Calculated properties

According to DFT-r2SCAN, Mn5Ge (space group P-62m, hexagonal) has a ρ_calc of 8.836 g cm⁻³, a mean NN distance of 2.446 Å, an a of 4.285 Å, a lattice parameter c of 4.104 Å and an average of the 12 shortest interatomic distances from the Mn site of 2.489 Å.

According to DFT-PBEsol, PbFeCu (space group P4/nmm, tetragonal) (on the lattice of CuFeSb) has a net spin moment of 0.70 μB/atom.

According to DFT-r2SCAN, ZrK2PoO6 (space group P4/mmm, tetragonal) (P4/mmm order with 33% unlike pairs) has a volume per atom of 14.4 Å³/atom.

According to MS-PBEl, Pb4Pd (space group Ccce, orthorhombic) (remark: doubtful) has a density of states N(E) averaged over approximately E_F ± 0.2 eV of 0.374 states/eV per atom.

According to DFT-HSE06, ZnSr2O3 (space group P-3m1, trigonal) (on the lattice of Ca2ZnO3) has a calculated minimum vertical band gap of 5.028 eV.

According to DFT-r2SCAN, Al3NiCuPt3 (space group I4mm, tetragonal) (-2% biaxial strain in the (100) plane) has a density of states N(E) averaged over approximately E_F ± 0.4 eV of 0.412 states/eV per atom, a total energy per atom referenced to zero strain of 8.826 meV atom⁻¹ and a direction-averaged in-plane stress σ_ip (positive for tension) of -5.100 GPa.

At the DFT-PBEsol level, GaAu2NiSc4 (space group R-3m, rhombohedral) shows a single-crystal elastic constant C33 of 187.9 GPa, a single-crystal elastic constant C44 of 35.71 GPa, a Poisson's ratio (Voigt–Reuss–Hill average) of 0.343, a longitudinal sound speed in the polycrystalline material of 4.447 km/s, a transverse wave speed c_T in a polycrystalline solid of 2.173 km/s and a θ_D from the mean sound velocity of 277.7 K.

According to DFT-PBEsol, ZnHg2S2Se (space group I4mm, tetragonal) (on the lattice of Cd2ZnS2Se) has a calculated E_g of 0.00 eV.

At the CHGNet 0.3.0+D3(BJ) (machine-learned potential) level, As2SSe2 (space group R-3m) shows a volume per atom of 21.5 Å³/atom.

According to DFT-r2SCAN, L21 Co2MnGe (+2% biaxial strain in the (111) plane, other dimensions held) has a density of states N(E) averaged over approximately E_F ± 0.2 eV of 0.357 states/eV per atom, a mean Fermi velocity ⟨v_F⟩ of 5.076 10⁵ m/s, a spin polarisation near the Fermi level of 64.57 %, a maximum spin magnetic moment on a single atom of 3.321 Bohr magnetons, a total energy per atom referenced to zero strain of 13.52 meV atom⁻¹ and a direction-averaged in-plane stress σ_ip (positive for tension) of 9.137 GPa. Experiment gives unstrained Co2MnGe (Fm-3m) an ordered moment of 3.25 μB (for Mn, XMCD).

According to DFT-r2SCAN, CrNb5 (space group Cmmm, orthorhombic) (+2% biaxial strain in the (001) plane, other dimensions held) has a mean NN distance of 2.711 Å, a shortest bond length from Nb to its first coordination sphere of 2.653 Å and a longest Nb–neighbour distance in the first coordination sphere of 3.531 Å.

At the GW (G0W0@r2SCAN) level, AlGaInSb3 (space group Cm, monoclinic) (+3% uniaxial strain along [001], other dimensions held) shows a calculated minimum vertical band gap of 0.858 eV.